First-principles data

DFT-LDA gives Sn3Si5 (space group P-43m) (remark: without LO-TO splitting) a highest zone-center phonon frequency of 436 cm-1.

AM05 gives FeTaO<sub>4</sub> (space group P2<sub>1</sub>/c) (+2.4% uniaxial strain along [100]) a largest spin moment on one atom of 3.848 μB. In the lab, unstrained FeTaO4 (P42/mnm) shows an ordered moment of 2.96 μB (for Fe, 77 K).

DFT-LDA gives SF<sub>4</sub> (space group P2<sub>1</sub>2<sub>1</sub>2<sub>1</sub>) a calculated smallest direct gap of 4.507 eV.

r2SCAN meta-GGA gives cubic BAs a calculated smallest direct gap of 3.439 eV. When it is measured, the smallest direct gap is 4.12 eV (zinc blende, 300 K, spectroscopic ellipsometry).

PBE+D3(BJ) gives WPtS4 (space group P-6m2) (+1% biaxial strain in the (0001) plane) a calculated band gap of 0.0 eV.

r2SCAN meta-GGA gives RuO<sub>4</sub> (space group C2/c) (-1.5% biaxial strain in the (100) plane) a mean electron effective mass of 2.31 m_e.

RPBE gives h-BN (space group P6<sub>3</sub>/mmc) (+3% biaxial strain in the (0001) plane) a calculated smallest direct gap of 3.392 eV. When BN (hexagonal layered, P63/mmc) is measured, the smallest direct gap is 6.36 eV (film, 300 K, photocurrent excitation spectroscopy).

PBEsol+D3(BJ) predicts that beta-GaS (space group P63/mmc) (+3% biaxial strain in the (0001) plane) has a calculated band gap of 0.9 eV. Measurements on unstrained GaS (P63/mmc) find a band gap of 2.5 eV.